Crystal & Symmetry & Functional & Cell volume per atom [A^3/atom] & experiment \\
\hline
ZnS & C222 & PET-MAD-S 1.6+D3(BJ) (machine-learned potential) & 17 & ZnS (16-layer polytype, P63mc): volume 19.78 Å³/atom (diffraction) \\
ordered In₀.₂₅Ga₀.₇₅As₀.₂₅Sb₀.₇₅ & Cm & DFT-r2SCAN & 29 & - \\
Ca2ZnCdP2 & P2/m & MACE-MPA-0 (machine-learned potential) & 23 & - \\
Ti3Si5Ge & C2 & HISS & 14 & - \\
La₄PdPt₃Si₄ & C2 & MACE-MPA-0 (machine-learned potential) & 23 & - \\
Co₄NiCu & P3m1 & DFT-PBEsol & 11 & - \\
ordered Hf₀.₇₅Ti₀.₂₅P & P3m1 & SevenNet-0 (machine-learned potential) & 17 & - \\
Co₂AuCuSn₄ & P3̄m1 & DFT-PBEsol & 18 & - \\
Mn5Fe & P-6m2 & PET-OMat-S (machine-learned potential) & 11 & - \\
HgSn₃SbAs & P2₁/m & DFT-PBEsol & 26 & - \\
YSeF & P6₃/mmc & DFT-HSE06 & 21 & YSeF (Pnma): volume 21.28 Å³/atom (diffraction) \\
Mg₅RhCu & C2/m & PET-OMAD-S (machine-learned potential) & 19 & - \\
V3MoRu12 & Imm2 & DFT-r2SCAN & 14 & - \\
V₂FeGa & Ama2 & DFT-PBEsol & 12 & - \\
ZrNH & P4/nmm & PET-MAD-S 1.6 (machine-learned potential) & 12 & - \\
Zr₂Pd₂InBi & I4̄2d & DFT-HSE06 & 22 & - \\
ordered Cs₁.₅Rb₀.₅NiBi₂ & Amm2 & DFT-r2SCAN & 39 & - \\
Hf₃Zr₂Ti₂N₇ & C2/m & DFT-PBEsol & 11 & - \\
U2Fe2Sn & P4/mbm & MACE-MPA-0 (machine-learned potential) & 18 & volume 18.34 Å³/atom (diffraction) \\
BaAgNiF₆ & C2 & PET-OMat-S+D3(BJ) (machine-learned potential) & 17 & - \\
Sr₂ZnAsBi & Cmc2₁ & DFT-PBEsol & 30 & - \\
β-TeI & - & rVV10 & 40 & volume 37.97 Å³/atom (diffraction) \\
VZn3Ga3 & R-3m & DFT-PBEsol & 15 & - \\
Mo₃CoNi₂Si₃ & Imm2 & PET-OMat-S (machine-learned potential) & 15 & - \\
Al₂BNP₂ & Cm & DFT-r2SCAN & 14 & - \\
CrRh₂ & I4/mmm & PET-OMat-S (machine-learned potential) & 13 & - \\
AgPt₃AlGa & Pmc2₁ & DFT-PBEsol & 15 & - \\
ordered LiBSe₁.₅S₀.₅ & C2 & DFT-HSE06 & 17 & - \\
NiAuSn₄ & P2₁/c & r2SCAN+rVV10 & 23 & - \\
V₄CrTe₄ & I4/m & DFT-PBEsol & 20 & - \\
Cr₄Fe₅ & I4/mmm & MEAM (force field) & 12 & - \\
Y₂FeC₂ & C2/m & DFT-PBEsol & 15 & - \\